| Compound | Symmetry | Case | Method | Remark | Atomic volume [Å^3/atom] | experiment |
|---|---|---|---|---|---|---|
| Bi2O2Se | I4/mmm | +0.5% uniaxial strain along [001] | PET-MAD-S 1.6 (machine-learned potential) | - | 18.6 | unstrained Bi2O2Se (I4/mmm): volume = 18.49 Å³/atom (diffraction) |
| HgSb2S2Cl2 | C2/m | - | PBEsol | - | 26.4 | - |
| Ti3Cu4 | I4/mmm | +2% biaxial strain in the (001) plane | r²SCAN | - | 14.0 | unstrained Ti3Cu4 (I4/mmm): volume = 13.86 Å³/atom (diffraction) |
| CaB2GeO6 | R-3 | - | r2SCAN+rVV10 | - | 9.9 | - |
| Sn4Se5Te3 | P3m1 | - | rVV10 | - | 29.0 | - |
| ZnAg2SiO4 | Pc | (001) biaxial strain, ε = +3% | HSE06 | - | 13.5 | unstrained ZnAg2SiO4 (Pc): volume = 12.98 Å³/atom (diffraction) |
| lead zirconate titanate 50/50 | Cm | (010) biaxial strain, ε = -1.5% | r²SCAN | - | 13.5 | - |
| YAsV2O8 | I-4m2 | - | PET-OMat-S (machine-learned potential) | - | 13.1 | - |
| ZnLiCl3 | Cmc21 | - | r2SCAN+D3(BJ) | - | 21.3 | - |
| Al2O3 | Cmc21 | +1% biaxial strain in the (001) plane | PET-OMat-S (machine-learned potential) | - | 13.7 | unstrained Al2O3 (R-3c): volume = 8.50 Å³/atom (diffraction) |
| AgSiAs | R3m | - | vdW-DF3-opt2 | - | 23.2 | - |
| Sn3GeS2Se6 | P3m1 | +1.2% strain applied along the [1-100] axis | SevenNet-0+D3(BJ) (machine-learned potential) | - | 24.1 | - |
| WCo8 | I4/mmm | - | PET-OMat-S (machine-learned potential) | - | 11.2 | - |
| Zn2NiRu | P4/mmm | - | r2SCAN+rVV10 | - | 12.3 | - |
| Al2GaScN4 | Pm | - | PET-MAD-S 1.6 (machine-learned potential) | - | 11.6 | - |
| LiLaSTe | R-3m | - | PBEsol | - | 26.7 | - |
| Sn2Pb4SeSTe4 | C2 | - | PBEsol | doubtful: it relaxed to a cell whose proportions differ from the given one's by over 8% | 30.4 | - |
| KHgF | P4/nmm | - | r²SCAN | - | 24.3 | - |
| HfZrS3Te | P3m1 | - | rVV10 | - | 25.2 | - |
| Sn2In2Mg4CaSr | Amm2 | - | PBEsol | - | 26.7 | - |
| SrRhO3 | Imma | - | PET-OMat-S (machine-learned potential) | - | 12.5 | - |
| Sc2RuCo | Fm-3m | - | PBEsol | - | 15.2 | - |
| InCu2Rh | P4/mmm | -1.2% strain applied along the [001] axis | LDA | - | 13.5 | - |
| Ca3PIBr2 | P4/mmm | - | PBEsol | - | 29.4 | - |